Computed values

Calculations on the (001) face of TlI$_{3}$ (thallium triiodide) (space group Pnma) (14.4 Å thick) with HSE12 yield a computed band gap of 2.93 eV.

With HISS, we obtain for the (10-10) face of BaMo$_{3}$Se$_{3}$ (space group P6$_{3}$/m) (7.7 Å thick) a computed band gap of 0.00 eV.

With HSE06, we obtain for the (110) face of NbPdSi (space group Pnma) (9.7 Å thick) a computed band gap of 0.00 eV.

Calculations on the (110) surface of AgInBi (space group F-43m) (9.6 Å film) with PBEsol+D3(BJ) yield a computed band gap of 0.00 eV.

Calculations on Mg2Cd2Zn2Se5S (space group C2) with LDA yield a computed band gap of 1.40 eV.

Calculations on the (100) face of CaRh$_{2}$GaGe (space group I4mm) (6.2 Å thick) with HSE06 yield a computed band gap of 0.00 eV.

With HSE06, we obtain for the (11-20) face of ordered Mg$_{0.5}$Cd$_{0.5}$S$_{0.75}$Te$_{0.25}$ (space group R3m) (6.3 Å thick) a computed band gap of 2.76 eV.

With PBEsol, we obtain for the (100) face of V$_{2}$WCr$_{3}$ (space group Cmmm) (8.3 Å thick) a computed band gap of 0.00 eV.

With r²SCAN+rVV10, we obtain for a sheet of Ge2O3 (space group R-3) (1 layer) a computed band gap of 4.34 eV.

Calculations on ordered InGa$_{0.5}$Al$_{0.5}$O$_{3}$ (space group P1) with LDA yield a computed band gap of 1.41 eV.

Calculations on ZrTaC$_{2}$ (space group Pmmn) with optB88-vdW yield a computed band gap of 0.00 eV.

With HSE06, we obtain for delta′-dititanium nitride (space group I4$_{1}$/amd) a computed band gap of 0.00 eV.

With r²SCAN+SOC, we obtain for ordered LaRuIrAs$_{0.5}$P$_{1.5}$ (space group C2) a computed band gap of 0.00 eV.

With HISS+SOC, we obtain for a sheet of Ag2HfCl6 (space group P-31m) (2 layers) a computed band gap of 4.84 eV.

Calculations on IrBiS (space group Pca2$_{1}$) with HISS+SOC yield a computed band gap of 1.48 eV.

Calculations on the (100) surface of TlSe-type InGaSe2 (space group I4/mcm) (12.2 Å film) with HISS yield a computed band gap of 0.00 eV.

With r²SCAN-L, we obtain for Pb$_{5}$SnSe$_{5}$S (space group Pm) a computed band gap of 0.38 eV.

With HSE06, we obtain for the (010) surface of BaMgO2 (space group Pnma) (5.2 Å film) a computed band gap of 3.14 eV.

Calculations on MgV$_{2}$O$_{5}$ (space group Cmcm) with r²SCAN+D3(BJ) yield a computed band gap of 1.32 eV.

Calculations on ordered Hf$_{0.5}$Zr$_{0.5}$I$_{1.5}$Br$_{0.5}$Cl (space group P1) with HSE06+D3(BJ) (remark: doubtful: the cells may differ in a second way, such as a distortion that only some of them made, so their differences needn't come from the stated change) yield a computed band gap of 0.69 eV.

With HSE06+D3(BJ), we obtain for Nb$_{3}$WSe$_{8}$ (space group Cm) a computed band gap of 0.00 eV.

With HISS, we obtain for the (100) face of Zn$_{2}$SiF$_{8}$ (space group C2/m) (8.7 Å thick) a computed band gap of 7.67 eV.

With r²SCAN+D3(BJ), we obtain for the (110) face of AgAlO$_{2}$ (silver aluminate) (space group I-42d) (5.2 Å thick) a computed band gap of 1.79 eV. Experiment gives bulk AgAlO2 (Pna21) a band gap of 2.95 eV (powder).

With HISS, we obtain for the (10-10) face of Hf$_{2}$Mn$_{3}$Ge (space group P6$_{3}$/mmc) (12.8 Å thick) a computed band gap of 0.00 eV.